DFT-LDA predicts that the AlGaIn₂N₄(112̄0) surface (P3m1) (5.1 Å film) has a calculated E_g^dir of 0.545 eV.
r²SCAN gives the SnPb₄Te₅(112̄0) surface (R3̄m) (9.1 Å film) a calculated E_g^dir of 1.078 eV. Measurements on Pb0.8Sn0.2Te (alloy, Fm-3m) find a band gap of 0.21 eV (300 K, p-type, near-surface region, from extrapolation of capacitance curve, electrolyte capacitance-voltage).
GGA-PBE gives the MgSrO₂(001) surface (Pnma) (11.4 Å film) a calculated E_g^dir of 2.851 eV.
rVV10 predicts that a 2D slab of hafnium(IV) sulfide (P6₃/mmc) (1 layer) has a calculated E_g^dir of 1.395 eV.
PBE+D3(BJ) predicts that the cubic aluminium nitride(110) surface (F4̄3m) (4.6 Å film) has a calculated E_g^dir of 2.135 eV. In experiments on AlN (F-43m), the smallest direct gap is 5.93 eV (film, spectroscopic ellipsometry).
HSE predicts that Bi₂Te₂Se (R3̄m) has a calculated E_g^dir of 0.376 eV. Measurements on it find a band gap of 0.26 eV (tetradymite, rhombohedral, powder, 300 K, diffuse reflectance FT-IR).
HSE06@PBE gives the rutile germanium oxide(100) surface (8.9 Å film) a calculated E_g^dir of 3.946 eV. In experiments on bulk GeO2 (rutile, P42/mnm), the band gap is 4.68 eV.
GGA-PBE predicts that the Ga₅As₄Sb(112̄0) surface (R3m) (4.1 Å film) has a calculated E_g^dir of 1.598 eV.